{"compound": "Mo3Zr3SiP2", "space_group": "P-62m, #189", "method": "r²SCAN", "atomic volume [Å3/atom]": 16.2}
{"compound": "SnPbO3", "space_group": "R3c, #161", "method": "DD-r2SCANH with spin-orbit coupling", "calculated E_gap [eV]": 3.42, "experiment": "SnPbO3 (Fd-3m): band gap = 2.8 eV (powder, UV-vis diffuse reflectance)"}
{"compound": "Ni5YH", "space_group": "P3m1, #156", "system": "element: H", "method": "a learned potential, harmonic, on a structure that the potential relaxed and DFT didn't", "lowest zone-center optical phonon frequency (MLIP, imaginary shown as negative) [1/cm]": 88, "highest Γ-point phonon frequency without LO-TO splitting (machine-learning potential) [1/cm]": 1482, "lowest phonon frequency at cell-doubling wavevectors from a machine-learning potential (negative if imaginary) [1/cm]": 50, "most negative phonon frequency (MLIP, 0 if no imaginary modes) [1/cm]": 0, "phonon ω_max (MLIP) [1/cm]": 1482, "first moment of the normalised phonon DOS from a machine-learned potential [1/cm]": 350}
{"compound": "PtLi2H6", "space_group": "Fm-3m, #225", "method": "r²SCAN", "E_form [eV/atom]": -0.43}